Calculated properties

According to SevenNet-l3i5 (machine-learned potential), tetragonal ZrO2 (+3.6% (001) biaxial strain) has an energy relative to the unstrained cell of 49.12 meV/atom and a mean in-plane stress, positive in tension of 17.85 GPa. At the DFT (PBEsol) level, FeCuOS (Pm) shows a density of 5.439 g/cm³, a mean distance to the nearest neighbour of 1.996 Å, a lattice constant a of 5.631 Å, a lattice constant b of 2.975 Å, a lattice constant c of 6.130 Å and a β of the conventional cell of 95.33 °. At the PET-MAD-S 1.6+D3(BJ) (machine-learned potential) level, Al2O3 (R3m) shows a volume of 9.0 Å³ per atom. When Al2O3 (R-3c) is measured, the volume is 8.50 Å³/atom (diffraction). According to DFT (r2SCAN), BiCuF4 (Cmmm) has a largest spin moment on one atom of 0.085 μB.